Computed values

Within CHGNet 0.3.0 (machine-learned potential), Ga₂BAs₃ [P3m1] is found to have a B0 of 79 GPa.

ordered In₀.₅Al₀.₅Sb [R3m] was studied in r2SCAN, where its B0 equals 49 GPa.

SiSSe [P3m1] (cell parameters taken from GeSSe) was studied in PBE+D3(BJ), where its B0 equals 29 GPa.

Zr₆BSnSi [P6̄] was studied in PET-OMat-S (machine-learned potential), where its B0 equals 117 GPa.

Na₂PdC₂ [P3̄m1] was studied in r2SCAN, where its B0 equals 49 GPa.

Within MACE-MPA-0 (machine-learned potential), Pd2Ni2GeSi3 [Pm] is found to have a B0 of 149 GPa.

Within Stillinger-Weber (force field), Hg4SSe2Te [P3m1] is found to have a B0 of 51 GPa.

ZrC [P6₃/mmc] was studied in r2SCAN, where its B0 equals 227 GPa. In experiments on ZrC (cubic, Fm-3m), the bulk modulus is 223 GPa (293 K, polycrystal average from single-crystal data).

Within SevenNet-l3i5 (machine-learned potential), Pb2TiMnO6 [Fm-3m] (remark: not the ground state) is found to have a B0 of 149 GPa.

CoAgCu2Al6 [P3m1] was studied in SevenNet-l3i5 (machine-learned potential), where its B0 equals 106 GPa.

Within CHGNet 0.3.0 (machine-learned potential), LaIn₃ [Pm3̄m] is found to have a B0 of 45 GPa.

Within PET-OMat-S (machine-learned potential), IrSi [P2₁3] is found to have a B0 of 237 GPa.

Within SevenNet-l3i5 (machine-learned potential), PbSi₅C₅Sn [P3m1] is found to have a B0 of 122 GPa.

Within MACE-MPA-0 (machine-learned potential), CuFeHf₂O₆ [R3] is found to have a B0 of 149 GPa.

Mg₂SnGeO₆ [R3] was studied in rigid-ion Morse (force field), where its B0 equals 165 GPa.

fcc Ir was studied in GFN1-xTB (tight binding), where its B0 equals 211 GPa. Measurements on it find a bulk modulus of 341 GPa (fcc, powder, 300 K, XRD in diamond-anvil cell).

Within PET-MAD-S 1.6 (machine-learned potential), CdZnSSe [P3m1] (cell parameters taken from HgZnSSe) is found to have a B0 of 56 GPa.

TiPtS₄ [P3m1] was studied in MACE-MPA-0+D3(BJ) (machine-learned potential), where its B0 equals 55 GPa.

Ga3BP4 [R3m] was studied in GFN1-xTB (tight binding), where its B0 equals 83 GPa.

Within PBEsol, ordered Ga₀.₅In₀.₅N [R3̄m] is found to have a B0 of 200 GPa.

HfZrTa₂O₈ [C222] was studied in CHGNet 0.3.0 (machine-learned potential), where its B0 equals 124 GPa.

As [Im-3m] (at 0.5 GPa) was studied in WC, where its B0 equals 98 GPa. Measurements on As (R-3m) at ambient pressure find a bulk modulus of 63.1 GPa (298 K).

InAlO₃ [R32] was studied in MACE-MPA-0 (machine-learned potential), where its B0 equals 186 GPa.

CaSrHf2O6 [Pmm2] was studied in MACE-MPA-0 (machine-learned potential), where its B0 equals 138 GPa.

CuAl₂ [I4/mmm] was studied in PBEsol, where its B0 equals 104 GPa. Measurements on CuAl2 (I4/mcm) find a bulk modulus of 117 GPa (powder, equation of state fit).

Pd [Fm-3m] was studied in GFN1-xTB (tight binding), where its B0 equals 150 GPa. In the lab, Pd (Fm-3m) shows a bulk modulus of 181 GPa (fcc).

Within GFN1-xTB (tight binding), zinc-blende AlAs [F4̄3m] is found to have a B0 of 66 GPa. Measurements on it find a bulk modulus of 77 GPa (zincblende).

GaAl₂As₃ [P3m1] (cell parameters taken from GaAl₂P₃) was studied in PBE, where its B0 equals 109 GPa.

BaK₂S₂ [P3̄m1] was studied in PBE+D3(BJ), where its B0 equals 28 GPa.

Within PET-OMat-S (machine-learned potential), YSc₂GaN₄ [P1] is found to have a B0 of 141 GPa.

LaScO₃ [P2/m] was studied in PBEsol, where its B0 equals 125 GPa.

CaPbHf₂O₆ [P4/mmm] was studied in SevenNet-l3i5 (machine-learned potential), where its B0 equals 167 GPa.